Simulation summary

compound	symmetry	system	theory	remark	average volume per atom [Å^3/atom]	experiment
rock-salt rubidium chloride	-	-	PET-OMat-S (machine-learned potential)	-	38	volume = 35.60 Å³/atom (diffraction)
silver tin bromide (Ag2SnBr6)	Fm-3m	-	DFT-PBEsol	-	29	-
PtPdSi2	Cc	+3% biaxial strain in the (010) plane	MACE-MPA-0 (machine-learned potential)	-	15	-
alpha-nickel monosulfide	-	-	SCAN	-	13	volume = 13.60 Å³/atom (diffraction)
ordered Mg0.5Cd0.5Te	P3m1	+1.5% uniaxial strain along [11-20]	PET-MAD-S 1.6 (machine-learned potential)	-	35	-
elpasolite Cs2LiYCl6	Fm-3m	-1% biaxial strain in the (110) plane	MACE-MPA-0 (machine-learned potential)	-	30	unstrained Cs2LiYCl6 (Fm-3m): volume = 28.82 Å³/atom (diffraction)
intermetallic Be4ReGa	F-43m	-	SevenNet-l3i5 (machine-learned potential)	-	10	-
titanium niobium nitride (Ti3Nb2N5)	R-3m	-	MACE-MPA-0 (machine-learned potential)	-	10	-
ordered Zr0.6Hf0.4Se2	I4/mmm	at 1.5 GPa	PET-MAD-S 1.6 (machine-learned potential)	-	23	-
silver copper antimonide (AgCu2Sb)	P3m1	+1.5% uniaxial strain along [11-20]	DFT-PBE	-	18	-
ScMg2PO2	I4/mmm	at 4 GPa	DFT-r2SCAN	-	13	-
ordered Mg0.375Zn0.625O	Pm	-	rigid-ion Morse (force field)	-	12	-
GeHf2O6	C222	-	DFT-PBE	-	22	-
ordered Hg0.25Zn0.75Te	P3m1	-	DFT-PBEsol	-	29	-
ordered In0.5Ga0.5P	P3m1	-1.5% biaxial strain in the (10-10) plane	DFT-PBE	-	23	-
CuCd2GaSe4	Cm	-	WC	-	25	-
cubic rubidium sulphide	-	at 3 GPa	CHGNet 0.3.0 (machine-learned potential)	-	35	Rb2S (Fm-3m) at ambient pressure: volume = 37.31 Å³/atom (diffraction)
In2CS	P3m1	-	PET-OMAD-S (machine-learned potential)	-	21	-
Al3P2As	Imm2	-	DFT-PBEsol	-	21	-
Mg2Zn3O5	I-4m2	at 12 GPa	MACE-MPA-0+D3(BJ) (machine-learned potential)	-	11	-
NaFeZr2O6	Amm2	-	DFT-PBEsol	not the ground state	14	-
intermetallic InAl5	P2/m	-	PBE+D3	-	18	-
lithium tantalum niobium oxide (Li2TaNbO6)	R-3	-	MACE-MPA-0+D3(BJ) (machine-learned potential)	-	11	-
Al2SeS	P3m1	-	DFT (LDA)	-	22	-
B2 MgY	Pm-3m	-	DFT-r2SCAN	-	28	volume = 27.65 Å³/atom (diffraction)
TiNi austenite	-	-	DFT-PBE	-	14	TiNi (P21/m): volume = 13.68 Å³/atom (diffraction)
ZnCdSi2O6	R3	+3% uniaxial strain along [1-100]	CHGNet 0.3.0 (machine-learned potential)	-	11	-
ordered Mg0.5Zn0.5Te	P3m1	+3% biaxial strain in the (11-20) plane	RPBE	-	34	-
ordered Cd0.2Zn0.8Se	I-4m2	-	PET-OMat-S (machine-learned potential)	-	25	-
MnSe	Fm-3m	at 3 GPa	DFT-r2SCAN	-	20	MnSe (P63mc) at ambient pressure: volume = 24.70 Å³/atom (diffraction)
rock-salt titanium mononitride	-	+1.5% biaxial strain in the (001) plane	DFT-PBE	-	10	unstrained TiN (Fm-3m): volume = 9.49 Å³/atom (diffraction)
gallium aluminum oxide (GaAlO3)	R3m	-	DFT (LDA)	doubtful: it relaxed to a cell whose proportions differ from the given one's by over 8%	10	-